DFT results

compound; space group; method; remark; result; expt.
stannite copper zinc germanium selenide; I-42m; HSEsol; -; formation energy -0.5 eV atom⁻¹; -
tetragonal UCoAs2; P4/nmm; r2SCAN meta-GGA; the magnetic order is undecided; "maximum local moment m_max 2.00 Bohr magnetons; saturation magnetisation μ_0M_s 0.09 T; unsigned degree of spin polarisation at EF 49 %; energy gain of the FM state over the most stable alternative spin configuration -122 meV per magnetic atom"; net moment = 0.45 μB/atom (roughly)
tetragonal Sr4Fe4O11; P4/mmm; r2SCAN meta-GGA; the magnetic order is undecided; "maximum local moment m_max 3.47 Bohr magnetons; saturation magnetisation μ_0M_s 0.00 T; unsigned degree of spin polarisation at EF 0.0 %; energy gain of the FM state over the most stable alternative spin configuration -1 meV per magnetic atom"; Sr4Fe4O11 (orthorhombic oxygen-vacancy-ordered perovskite, Cmmm): ordered moment = 3.55 μB (powder, for Fe, neutron diffraction)
triclinic BaGdMo2O6; P-1; r²SCAN+U; -; "crystallographic density Dx 7.31 g/cm3; decomposition energy ΔEd (compound minus competing phases) 56 meV/atom"; -
tetragonal ordered Cs0.2Rb0.8F; P4/m; HSE06 hybrid DFT; -; calculated smallest valence-to-conduction band separation at the same k-point 8.45 eV; -
cubic strontium tellurite (SrTeO3); P2_13; DFT (PBE); -; "crystallographic density Dx 4.73 g/cm3; decomposition energy ΔEd (compound minus competing phases) 17 meV/atom; cohesive energy Ec 4.60 eV atom⁻¹"; SrTeO3 (phase not stated): density = 4.82 g/cm³
tetragonal PbEu2SnTe4; P4/mmm; r2SCAN meta-GGA; -; cell volume per atom 35 Å³/atom; -
K2CaMgBi2; Pmc21; r²SCAN+rVV10; -; net magnetization 0.0 μB per atom; -